Simulation summary

crystal; symmetry; system; method; remark; result; experiment
ZrNi6Al; P4/mmm, no. 123; -; PBEsol; without LO-TO splitting; highest zone-center phonon 337 cm⁻¹; -
ordered Sn0.25Si0.75; P-3m1, no. 164; P = 3 GPa; HSE06; -; calculated smallest direct gap 0.712 eV; -
Cu2TeF6; P-31m; -; r2SCAN; -; volume 13.4 Å³ per atom; -
Zr2PtS6; P-3m1; -; rVV10; -; formation energy -1.29 eV per atom; -
ZrGeTe; P4/nmm, no. 129; -; MS0; -; formation energy -0.87 eV per atom; -
ZrVB4; Immm, no. 71; -; PET-OMat-S (machine-learned potential); -; bulk modulus 244 GPa; -
Sc2Rh6B; Fm-3m, no. 225; with the lattice vectors of Ti2Rh6B; LDA; -; density of states within about 0.2 eV of the Fermi level 0.538 states/eV per atom; -
gamma′-Ni3Al; Pm-3m; +1% uniaxial strain along [001]; WC; -; magnetic moment 0.10 μB per atom; unstrained Ni3Al (L12, Pm-3m): saturation moment per atom = 0.0575 μB
In4NP2As; R3m, no. 160; P = 4 GPa; r2SCAN; -; lowest optical phonon at the zone centre (negative if imaginary) 33.30 cm⁻¹; -
ScRhAu2; P4/mmm, no. 123; -; PBEsol; doubtful; mean Fermi velocity 4.380 10⁵ m/s; -
ε-Au3In; -; +1.5% (001) biaxial strain; PBEsol; -; "density of states within about 0.2 eV of the Fermi level 0.327 states/eV per atom; mean in-plane stress, positive in tension 1.700 GPa"; -
Rb2GeCl2Br4; C2/m, no. 12; -; PET-MAD-S 1.6+D3(BJ) (machine-learned potential); "doubtful; without LO-TO splitting"; highest zone-center phonon 286 cm⁻¹; -
Zr4Al3; P6/mmm, no. 191; -; HSE06; -; density of states within about 0.2 eV of the Fermi level 0.372 states/eV per atom; -
MgPb4S5; R-3m, no. 166; -; HSE06; -; calculated band gap 0.78 eV; -
isokite (CaMgPO4F); -; -; r²SCAN+D4; -; static dielectric constant 12.9; -
TaSn3S5Se3; Pm, no. 6; -; r²SCAN+rVV10; without LO-TO splitting; highest zone-center phonon 336 cm⁻¹; -
Hf2AlC; R3m, no. 160; -; OFR2; -; formation energy -0.76 eV per atom; -
BaPb3Se4; Cmmm, no. 65; -; PBEsol; -; volume 30.1 Å³ per atom; -
TaWNb4; Cmmm, no. 65; -; r2SCAN; -; calculated band gap 0.00 eV; -
La2GeMoO8; I-4, no. 82; -; HSE06; -; calculated smallest direct gap 4.071 eV; -
HfAu2Zn; P4/mmm, no. 123; -; PBEsol; -; resistivity times mean free path, ρλ (along c) 14.71 10⁻¹⁶ Ω m²; -
ordered Mg0.25Zn0.75O; Pmm2, no. 25; -; DD-PBE0; -; calculated smallest direct gap 3.701 eV; Mg0.25Zn0.75O (alloy, wurtzite, P63mc): band gap = 3.8 eV (film, 300 K, optical absorption)
perovskite Ti3AlC; -; [110] axis strained uniaxially by +2.25%; HSEsol; without LO-TO splitting; highest zone-center phonon 743 cm⁻¹; -
reidite-type HfSiO4; -; -1.2% (110) biaxial strain; OFR2; -; "energy relative to the unstrained cell 4.213 meV/atom; mean in-plane stress, positive in tension -5.579 GPa"; -
ordered YSc0.5Al0.5N2; Pmmm, no. 47; -; PBEsol; -; "hole mass (harmonic mean over directions) 0.300 m_e; shear modulus (Hill average) 128.9 GPa; Young's modulus (Hill average) 314.4 GPa; Poisson's ratio (Hill average) 0.219; longitudinal speed of sound in a polycrystal 8.356 km/s"; -
V6RhSi; Pm-3, no. 200; -; PBEsol; -; formation energy -0.41 eV per atom; -
Fr2ZnH4; I4/mmm, no. 139; -; SOGGA; -; formation energy -0.09 eV per atom; -
ThSi2-type YSi2; I4_1/amd, no. 141; +1.5% biaxial strain in (001), no Poisson relaxation; r2SCAN; -; lowest optical phonon at the zone centre (negative if imaginary) 102.5 cm⁻¹; -
CaLaZnIn; F-43m, no. 216; -; PBEsol; -; elastic Debye temperature 245.9 K; -
Ga2BP3; I-4m2, no. 119; -; PBEsol; -; formation energy -0.23 eV per atom; -
RuAl2; Fddd, no. 70; -; N12-SX; -; volume 13.7 Å³ per atom; -
NiAg2; I4/mmm, no. 139; -; PET-OMat-S (machine-learned potential); -; formation energy 0.18 eV per atom; -